Simulation summary

GW (G₀W₀@PBE) predicts that ordered Ge0.25Si0.75 (space group #160) (+1.5% biaxial strain in the (0001) plane) has a calculated smallest direct gap of 1.267 eV.
PBE0@PBE predicts that ordered W0.5Mo0.5S2 (space group #187) (-2.4% uniaxial strain along [11-20]) has a calculated smallest direct gap of 2.919 eV. In the lab, unstrained W0.5Mo0.5S2 (alloy, 2H, P63/mmc) shows a smallest direct gap of 1.94 eV (80 K, reflectance spectroscopy).